[DFT (PBE)] Ga₅NSb₄ (Imm2, orthorhombic): crystallographic density Dx = 5.530 g cm⁻³, mean nearest-neighbor separation = 2.413 Å, unit-cell parameter a = 4.185 Å, unit-cell parameter b = 21.06 Å, cell parameter along the c axis = 5.791 Å, average N-site bond length (4 nearest neighbors) = 2.148 Å
[DFT (PBEsol)] TiO (P-62m): crystallographic density Dx = 5.252 g cm⁻³, mean nearest-neighbor separation = 2.001 Å, unit-cell parameter a = 4.963 Å, cell parameter along the c axis = 2.839 Å, minimum distance from Ti to any other atom = 1.959 Å [experiment: a = 4.994, c = 2.877 Å (single crystal, X-ray diffraction); TiO (phase not stated): density = 4.93 g/cm³]
[DFT (PBEsol)] ZnGePAs (P3m1, trigonal): crystallographic density Dx = 4.776 g cm⁻³, mean nearest-neighbor separation = 2.346 Å, unit-cell parameter a = 3.902 Å, cell parameter along the c axis = 6.433 Å, average Ge-site bond length (4 nearest neighbors) = 2.449 Å
[DFT (PBEsol)] La4Co3O10 (I4/mmm): crystallographic density Dx = 7.526 g cm⁻³, mean nearest-neighbor separation = 2.060 Å, unit-cell parameter a = 3.790 Å, cell parameter along the c axis = 27.42 Å, average Co-site bond length (6 nearest neighbors) = 1.919 Å
[DFT (PBEsol)] 4H-ZnS, P63mc configuration 2 prior to optimization: crystallographic density Dx = 4.216 g cm⁻³, mean nearest-neighbor separation = 2.318 Å, unit-cell parameter a = 3.783 Å, cell parameter along the c axis = 12.38 Å, minimum distance from Zn to any other atom = 2.317 Å [experiment: a = 3.814, c = 12.46 Å (4H); ZnS (phase not stated): density = 4.09 g/cm³ (298 K, CVD)]
[DFT (PBEsol)] CdGa₂O₄ spinel, biaxial ε∥ = -0.5%, (001) plane: crystallographic density Dx = 6.535 g cm⁻³, mean nearest-neighbor separation = 2.028 Å, min. Ga–1NN distance = 2.010 Å, maximum distance from Ga to its first-shell neighbors = 2.022 Å, (001) out-of-plane strain = 0.823 % [experiment: unstrained CdGa2O4 (spinel, Fd-3m): density = 6.62 g/cm³ (X-ray density)]
[DFT (PBEsol)] TaSiCSn (Pmm2, orthorhombic): crystallographic density Dx = 8.525 g cm⁻³, mean nearest-neighbor separation = 2.131 Å, unit-cell parameter a = 2.957 Å, unit-cell parameter b = 3.064 Å, cell parameter along the c axis = 7.305 Å, average Ta-site bond length (4 nearest neighbors) = 2.787 Å
[DFT (PBEsol)] BaSrHf₂O₆ (Fm3̄m, cubic), biaxial ε∥ = -1.5%, (001) plane: crystallographic density Dx = 8.150 g cm⁻³, mean nearest-neighbor separation = 2.214 Å, min. Sr–1NN distance = 2.880 Å, maximum distance from Sr to its first-shell neighbors = 2.912 Å, (001) out-of-plane strain = 0.713 %
[DFT (PBE)] CoAgMgSb (Pmn2₁, orthorhombic): crystallographic density Dx = 7.439 g cm⁻³, mean nearest-neighbor separation = 2.701 Å, unit-cell parameter a = 4.467 Å, unit-cell parameter b = 5.736 Å, cell parameter along the c axis = 5.451 Å, average Mg-site bond length (6 nearest neighbors) = 2.756 Å
[DFT (PBEsol)] Pt2Ga3 (P-3m1): crystallographic density Dx = 12.23 g cm⁻³, mean nearest-neighbor separation = 2.523 Å, unit-cell parameter a = 4.243 Å, cell parameter along the c axis = 5.218 Å, mean radius of the first coordination shell around the gallium site = 2.771 Å [experiment: a = 4.22, c = 5.17 Å (D5_13)]
[DFT (PBE)] SiGe₂ (Pnnm, orthorhombic): crystallographic density Dx = 5.136 g cm⁻³, mean nearest-neighbor separation = 2.544 Å, unit-cell parameter a = 5.830 Å, unit-cell parameter b = 6.524 Å, cell parameter along the c axis = 2.947 Å, average Si-site bond length (6 nearest neighbors) = 2.607 Å
[DFT (PBEsol)] InLi₃O₂ (Cmme, orthorhombic): crystallographic density Dx = 3.355 g cm⁻³, mean nearest-neighbor separation = 1.930 Å, unit-cell parameter a = 5.923 Å, unit-cell parameter b = 7.515 Å, cell parameter along the c axis = 7.455 Å, average Li-site bond length (2 nearest neighbors) = 1.888 Å
[DFT (PBE)] B2 CoSi: crystallographic density Dx = 6.695 g cm⁻³, mean nearest-neighbor separation = 2.411 Å, unit-cell parameter a = 2.784 Å, minimum distance from Co to any other atom = 2.411 Å [experiment: CoSi (cubic, P213): density = 6.6 g/cm³]
[DFT (PBEsol)] AsAlNSb (R3m, rhombohedral): crystallographic density Dx = 4.889 g cm⁻³, mean nearest-neighbor separation = 2.163 Å, unit-cell parameter a = 4.028 Å, cell parameter along the c axis = 17.24 Å, average As-site bond length (3 nearest neighbors) = 2.330 Å
[DFT (PBE)] WAs (P6₃mc, hexagonal): crystallographic density Dx = 12.24 g cm⁻³, mean nearest-neighbor separation = 2.553 Å, unit-cell parameter a = 3.028 Å, cell parameter along the c axis = 8.841 Å, average As-site bond length (4 nearest neighbors) = 2.555 Å
[DFT (PBEsol)] Co2GeSi (P21): crystallographic density Dx = 8.078 g cm⁻³, mean nearest-neighbor separation = 2.321 Å, unit-cell parameter a = 4.475 Å, unit-cell parameter b = 4.476 Å, cell parameter along the c axis = 4.486 Å, ∠(a, c) of the conventional cell = 90.54 degrees
[DFT (PBE)] HfSnO₄ (I4₁/amd, tetragonal): crystallographic density Dx = 7.545 g cm⁻³, mean nearest-neighbor separation = 1.983 Å, unit-cell parameter a = 6.804 Å, cell parameter along the c axis = 6.868 Å, average Sn-site bond length (4 nearest neighbors) = 1.958 Å
[r2SCAN meta-GGA] NaCl-type BaTe: crystallographic density Dx = 4.945 g cm⁻³, mean nearest-neighbor separation = 3.543 Å, unit-cell parameter a = 7.087 Å, average Te-site bond length (6 nearest neighbors) = 3.543 Å [experiment: density = 5.13 g/cm³ (298 K), a = 7 Å (cF8)]
[DFT (PBEsol)] GaSb-I: crystallographic density Dx = 5.572 g cm⁻³, mean nearest-neighbor separation = 2.646 Å, unit-cell parameter a = 6.111 Å, average Ga-site bond length (4 nearest neighbors) = 2.646 Å [experiment: density = 5.614 g/cm³ (zincblende), a = 6.095 Å (zincblende, 77 K)]
[DFT (PBE)] ZrTaC2 (R3m): crystallographic density Dx = 8.079 g cm⁻³, mean nearest-neighbor separation = 2.095 Å, unit-cell parameter a = 3.500 Å, cell parameter along the c axis = 17.22 Å, average Zr-site bond length (4 nearest neighbors) = 2.197 Å
[DFT (PBEsol)] Fe2Si (P63/mmc): crystallographic density Dx = 7.051 g cm⁻³, mean nearest-neighbor separation = 2.332 Å, unit-cell parameter a = 3.969 Å, cell parameter along the c axis = 4.827 Å, average Si-site bond length (11 nearest neighbors) = 2.476 Å [experiment: Fe2Si (phase not stated): density = 7 g/cm³]
[DFT (PBEsol)] Ba₂GaSbO₆ (P4/mmm, tetragonal): crystallographic density Dx = 7.090 g cm⁻³, mean nearest-neighbor separation = 2.139 Å, unit-cell parameter a = 4.009 Å, cell parameter along the c axis = 8.192 Å, average Ga-site bond length (6 nearest neighbors) = 2.049 Å
[DFT (PBE)] AgIn (R3̄m, rhombohedral): crystallographic density Dx = 8.584 g cm⁻³, mean nearest-neighbor separation = 3.012 Å, unit-cell parameter a = 3.248 Å, cell parameter along the c axis = 14.14 Å, minimum distance from Ag to any other atom = 3.012 Å
[DFT (PBEsol)] Mg₃SeTe₂ (P3m1, trigonal): crystallographic density Dx = 3.655 g cm⁻³, mean nearest-neighbor separation = 2.676 Å, unit-cell parameter a = 4.430 Å, average Mg-site bond length (4 nearest neighbors) = 2.718 Å
[DFT (PBEsol)] fcc K: crystallographic density Dx = 0.915 g cm⁻³, mean nearest-neighbor separation = 4.646 Å, unit-cell parameter a = 6.571 Å, minimum distance from K to any other atom = 4.646 Å [experiment: K (Im-3m): density = 860 kg/m³ (at STP)]
[r2SCAN meta-GGA] NaBiSe2 (R-3m): crystallographic density Dx = 6.033 g cm⁻³, mean nearest-neighbor separation = 2.976 Å, unit-cell parameter a = 4.198 Å, cell parameter along the c axis = 21.10 Å, average Na-site bond length (6 nearest neighbors) = 3.032 Å [experiment: NaBiSe2 (NaCl type, disordered cations, Fm-3m): density = 6.4 g/cm³ (powder, pycnometer)]
[DFT (PBEsol)] Co (Fm3̄m, cubic), -1% strain applied along the [110] axis: crystallographic density Dx = 9.476 g cm⁻³, mean nearest-neighbor separation = 2.424 Å, min. Co–1NN distance = 2.424 Å, maximum distance from Co to its first-shell neighbors = 2.449 Å, mean strain normal to the load axis = 0.259 % [experiment: unstrained Co (β, Fm-3m): density = 8.7 g/cm³ (293 K)]
[DFT (PBEsol)] Nb2Se5 (Pmm2): crystallographic density Dx = 5.407 g cm⁻³, mean nearest-neighbor separation = 2.455 Å, unit-cell parameter a = 4.869 Å, unit-cell parameter b = 9.265 Å, cell parameter along the c axis = 7.906 Å, mean radius of the first coordination shell around the selenium site = 2.512 Å
[DFT (PBEsol)] CSn₂N₄ (Pm, monoclinic): crystallographic density Dx = 5.762 g cm⁻³, mean nearest-neighbor separation = 1.763 Å, unit-cell parameter a = 7.669 Å, unit-cell parameter b = 3.231 Å, cell parameter along the c axis = 7.716 Å, ∠(a, c) of the conventional cell = 112.9 degrees
[DFT (PBEsol)] Hf₂Si₃Ge₅ (I4̄m2, tetragonal): crystallographic density Dx = 5.633 g cm⁻³, mean nearest-neighbor separation = 2.448 Å, unit-cell parameter a = 3.956 Å, cell parameter along the c axis = 30.30 Å, average Hf-site bond length (4 nearest neighbors) = 2.625 Å
[DFT (PBEsol)] CrScF₅ (Immm, orthorhombic): crystallographic density Dx = 3.196 g cm⁻³, mean nearest-neighbor separation = 1.955 Å, unit-cell parameter a = 3.913 Å, unit-cell parameter b = 6.500 Å, cell parameter along the c axis = 7.843 Å, average Sc-site bond length (6 nearest neighbors) = 1.994 Å
[DFT (PBE)] Ag₂Ni₃P (R3̄m, rhombohedral): crystallographic density Dx = 8.870 g cm⁻³, mean nearest-neighbor separation = 2.430 Å, unit-cell parameter a = 5.052 Å, cell parameter along the c axis = 10.74 Å, average Ag-site bond length (16 nearest neighbors) = 2.867 Å